First-principles data

At the DFT (PBEsol) level, MoSe₈W₃ (P-6m2, hexagonal) (fixed W₃MoS₈ cell) shows an electron band mass of 0.37 m_0.
According to MS2, Al6TeO12 (R-3) has a calculated lowest direct bandgap of 3.891 eV.
At the optB86b-vdW level, S₂ScTa (P-3m1, trigonal) (biaxially strained by +3% in the (11-20) plane) (remark: doubtful) shows a DOS near EF (about ±0.2 eV) of 0.257 states/eV per atom and an average band velocity magnitude at EF of 3.068 10⁵ m/s.
At the r2SCAN meta-GGA level, As₄SSe (Pc, monoclinic) (remark: doubtful) shows a DOS near EF (about ±0.4 eV) of 0.296 states/eV per atom.
According to EAM (force field), η2-AlCu (C2/m, monoclinic) has a volume per atom of 13 A^3/atom. Experimentally, it has a volume of 14.03 Å³/atom (diffraction).
According to EAM (force field), L10 FeNi (uniaxial strain ∥ [110]: -3%, transverse dimensions constant) has a min. optical phonon freq. at Γ (imag. as negative) of 374.5 cm⁻¹.
According to DFT (PBE), Hf₃O₈Zr (P4/mmm, tetragonal) has a calculated band gap of 3.5 eV.
According to PBE+D3(BJ), AsClTi (P3m1, trigonal) (biaxially strained by +1% in the (0001) plane) (remark: without LO-TO splitting) has a highest-frequency Γ mode without LO–TO splitting of 318 cm⁻¹.